1. NiBi2 (C2/m), at 1 GPa: DFT (PBEsol) (remark: without LO-TO splitting) highest optical phonon frequency at Γ 220 cm^-1
2. ZnHgTeSe (Cm): r2SCAN meta-GGA (remark: without LO-TO splitting) highest optical phonon frequency at Γ 203 cm^-1
3. monoclinic Tl<sub>3</sub>TeBr (C2/m), -1.5% isotropic strain within the (100) plane: HSE06 hybrid DFT (remark: without LO-TO splitting) highest optical phonon frequency at Γ 102 cm^-1
4. Ca2TiGeO6 (Fm-3m): DFT-LDA (remark: without LO-TO splitting) highest optical phonon frequency at Γ 924 cm^-1
5. monoclinic Na<sub>3</sub>InP<sub>2</sub>O<sub>8</sub> (C2/m): r2SCAN meta-GGA (remark: without LO-TO splitting) highest optical phonon frequency at Γ 1171 cm^-1
6. tetragonal LaAu<sub>5</sub>F<sub>8</sub> (I-4m2): DFT (PBEsol) (remark: without LO-TO splitting) highest optical phonon frequency at Γ 516 cm^-1
7. tetragonal ScRh<sub>2</sub>NiB (P4/mmm), +3% (110) biaxial strain, out-of-plane dimension fixed: HSE06 hybrid DFT (remark: without LO-TO splitting) highest optical phonon frequency at Γ 507 cm^-1
8. orthorhombic ordered ScAs<sub>0.75</sub>Sb<sub>0.25</sub> (Cmmm): r2SCAN meta-GGA (remark: without LO-TO splitting) highest optical phonon frequency at Γ 290 cm^-1
9. monoclinic Ga<sub>7</sub>Sn<sub>3</sub> (C2/m): PET-OMat-S (machine-learned potential) (remark: doubtful: it relaxed to a cell whose proportions differ from the given one's by over 8%; without LO-TO splitting) highest optical phonon frequency at Γ 131 cm^-1
10. Cd3Zn3SeTe5 (P3m1), at 1.5 GPa: Stillinger-Weber (force field) (remark: without LO-TO splitting) highest optical phonon frequency at Γ 296 cm^-1
11. tetragonal ordered ZnS<sub>0.5</sub>Se<sub>0.5</sub> (I-42d), -0.5% isotropic strain within the (110) plane: MACE-MPA-0 (machine-learned potential) (remark: without LO-TO splitting) highest optical phonon frequency at Γ 290 cm^-1
12. tetragonal magnesium ditantalate (MgTa<sub>2</sub>O<sub>6</sub>) (P4<sub>2</sub>/mnm): DFT (PBEsol) (remark: without LO-TO splitting) highest optical phonon frequency at Γ 875 cm^-1
13. hexagonal barium silicide (BaSi<sub>2</sub>) (P6/mmm), -0.5% uniaxial strain parallel to [11-20]: DFT (PBEsol) (remark: without LO-TO splitting) highest optical phonon frequency at Γ 440 cm^-1 [measured: BaSi2 (orthorhombic, Pnma): highest zone-centre phonon = 486 cm⁻¹ (film, Raman microscopy)]
14. monoclinic ordered Rb<sub>0.5</sub>K<sub>0.5</sub>O<sub>3</sub> (C2/m): DFT (PBEsol) (remark: without LO-TO splitting) highest optical phonon frequency at Γ 1338 cm^-1
15. orthorhombic ZnSbP (I2<sub>1</sub>2<sub>1</sub>2<sub>1</sub>), with the lattice vectors of ZnAsP: DFT-LDA (remark: without LO-TO splitting) highest optical phonon frequency at Γ 396 cm^-1
16. cubic GdNi<sub>4</sub>In (F-43m): r2SCAN meta-GGA (remark: without LO-TO splitting) highest optical phonon frequency at Γ 286 cm^-1
17. orthorhombic YLu<sub>3</sub>Zr<sub>2</sub>P<sub>6</sub> (Amm2): r2SCAN meta-GGA (remark: without LO-TO splitting) highest optical phonon frequency at Γ 344 cm^-1
18. tetragonal HfCuAg (I4mm): DFT (PBEsol) (remark: without LO-TO splitting) highest optical phonon frequency at Γ 180 cm^-1
19. cubic NaKSe (F-43m): DFT (PBEsol) (remark: without LO-TO splitting) highest optical phonon frequency at Γ 154 cm^-1
20. HfV2C3 (P-3m1): SevenNet-l3i5 (machine-learned potential) (remark: without LO-TO splitting) highest optical phonon frequency at Γ 683 cm^-1
21. YZn3Al2 (P6/mmm): DFT (PBEsol) (remark: without LO-TO splitting) highest optical phonon frequency at Γ 344 cm^-1
22. SC16 gallium monoarsenide, +2% uniaxial strain parallel to [001]: SevenNet-l3i5 (machine-learned potential) (remark: without LO-TO splitting) highest optical phonon frequency at Γ 211 cm^-1 [measured: unstrained GaAs (F-43m): highest zone-centre phonon = 268.2 cm⁻¹ (far-infrared ellipsometry)]
23. orthorhombic Hg<sub>3</sub>S<sub>2</sub>Se (Cmc2<sub>1</sub>): r2SCAN meta-GGA (remark: without LO-TO splitting) highest optical phonon frequency at Γ 271 cm^-1
24. rhombohedral GeSbTe<sub>3</sub> (R-3): rVV10 (remark: doubtful: differences from other cells or methods may come from unequal k-meshes, smearings or other settings; without LO-TO splitting) highest optical phonon frequency at Γ 265 cm^-1